Task: estimate the r2SCAN+rVV10 result for NbRh₂Al₃ (space group P4/mmm, #123) (biaxially strained by -1% in the (001) plane).
Answer: density of states within about 0.2 eV of the Fermi level 0.350 states/eV per atom, energy relative to the unstrained cell 2.678 meV/atom and mean in-plane stress, positive in tension -3.139 GPa

Q: What does r2SCAN give for InGaAsBi (space group P4̄m2, #115) (at the lattice parameters of InGaAsSb) (remark: without LO-TO splitting)?
A: The top optical phonon is 238 cm-1.

Task: estimate the HSE12s result for ZrIrAs (space group F4̄3m, #216) (at the lattice parameters of TiIrAs).
Answer: theoretical band gap 2.32 eV

Task: estimate the r2SCAN+D3(BJ) result for calomel (mercurous chloride).
Answer: lowest optical phonon at the zone centre (negative if imaginary) 39.93 cm⁻¹

Task: estimate the PBEsol result for HfWSi₂C₄ (space group P3m1, #156) (remark: doubtful: the cell is unstable against strain in DFT).
Answer: elastic constant C11 326.4 GPa, elastic constant C12 108.5 GPa, elastic constant C13 134.3 GPa, elastic constant C33 405.6 GPa and elastic constant C44 -18.97 GPa

Task: estimate the PET-OMAD-S (machine-learned potential) result for Lu₄O (space group Pm3̄m, #221).
Answer: volume 20.9 Å³/atom

Task: estimate the PET-MAD-S 1.6 (machine-learned potential) result for Ba₃BPO₃ (space group P6₃/mmc, #194).
Answer: mean lattice thermal conductivity at 300 K 1.468 W/(m K), lattice thermal conductivity across the c axis at 300 K 1.549 W/(m K), lattice thermal conductivity along the c axis at 300 K 1.308 W/(m K) and mean lattice thermal conductivity at 300 K with a single isotope of each element 1.487 W/(m K)

Q: What does r2SCAN give for BaHf₂As₂ (space group I4/mmm, #139)?
A: The density is 8.227 g/cm³, the mean distance to the nearest neighbour is 2.884 Å, the lattice constant a is 4.315 Å, the lattice constant c is 13.96 Å and the mean distance from the Hf site to its 4 nearest neighbours is 2.713 Å.

Q: What does PBEsol give for Ga5AlP4Sb2 (space group Pmm2) (+1.5% biaxial strain in the (001) plane)?
A: The lowest optical phonon at the zone centre (negative if imaginary) is 50.44 cm⁻¹.

Q: What does PBEsol give for TaNS (space group C2/m, #12) (remark: doubtful: it relaxed to a cell whose proportions differ from the given one's by over 8%; without LO-TO splitting)?
A: The top optical phonon is 845 cm-1.

Task: estimate the PBEsol result for ordered Sc₀.₂₅In₀.₅Al₀.₂₅N (space group R3m, #160).
Answer: elastic constant C33 411.7 GPa, elastic constant C44 108.8 GPa, Poisson's ratio (Hill average) 0.257, longitudinal speed of sound in a polycrystal 7.375 km/s, transverse speed of sound in a polycrystal 4.217 km/s and elastic Debye temperature 624.2 K

Task: estimate the HSE06 result for GdAu₂Si₂ (space group I4/mmm, #139).
Answer: theoretical band gap 0.00 eV

Q: What does DD-r2SCANH give for Sr2SiGeO6 (space group Fm-3m)?
A: The theoretical smallest direct gap is 4.461 eV.

Task: estimate the HISS result for scheelite calcium tungstate (strained +2.25% in shear between [110] and [001]) (remark: without LO-TO splitting).
Answer: top optical phonon 979 cm-1
In the lab, unstrained CaWO4 (I41/a) shows a highest zone-centre phonon of 910 cm⁻¹ (spontaneous Raman).

Q: What does PET-OMat-S (machine-learned potential) give for magnesium sulfide (space group P4₂/mnm, #136) (P = 4 GPa)?
A: The volume is 22.3 Å³/atom.
When MgS (Fm-3m) at ambient pressure is measured, the volume is 17.61 Å³/atom (diffraction).

Task: estimate the BLYP result for BaHgF₄ (space group P4/mmm, #123).
Answer: energy of formation -3.05 eV/atom

Task: estimate the r2SCAN result for Y₂Mn₂IrRuGe₄ (space group C222, #21).
Answer: mean distance from Ir to its 4 nearest neighbours 2.491 Å

Q: What does LDA give for KNaCdS2 (space group I-4m2)?
A: The theoretical smallest direct gap is 1.262 eV.

Q: What does PET-OMAD-S (machine-learned potential) give for ordered CoGa₀.₅Al₀.₅ (space group Fm3̄m, #225)?
A: The longitudinal speed of sound in a polycrystal is 6.182 km/s, the transverse speed of sound in a polycrystal is 3.362 km/s and the elastic Debye temperature is 497.2 K.

Task: estimate the DSH+SOC result for Li2HgSiSe2Te2 (space group Fmm2).
Answer: theoretical band gap 1.62 eV

Q: What does r2SCAN give for zinc-blende aluminum nitride (P = 1.5 GPa)?
A: The lattice constant a is 4.357 Å, the density is 3.292 g/cm³, the mean distance to the nearest neighbour is 1.887 Å, the shortest distance from N to its first shell of neighbours is 1.887 Å, the longest distance from N to its first shell of neighbours is 1.887 Å and the change in volume is -0.695 %.
In experiments on AlN (P63mc) at ambient pressure, the density is 3.3 g/cm³ (ceramic, AlN > 97%). In experiments on AlN (zincblende, F-43m) at ambient pressure, a = 4.38 Å (298 K).

Q: What does LDA+SOC give for BaYPt₂ (space group P4/mmm, #123)?
A: The density of states within about 0.2 eV of the Fermi level is 0.490 states/eV per atom and the mean Fermi velocity is 5.299 10⁵ m/s.

Task: estimate the optB88-vdW result for 8H-silicon carbide (space group P6₃mc, #186) (P = 2 GPa).
Answer: volume 10.4 Å³/atom
In the lab, SiC (8-layer polytype, P63mc) at ambient pressure shows a volume of 10.34 Å³/atom (diffraction).

Q: What does r2SCAN give for Nb₂Mo₃ (space group R3̄m, #166) (P = 4 GPa)?
A: The lowest optical phonon at the zone centre (negative if imaginary) is 204.8 cm⁻¹.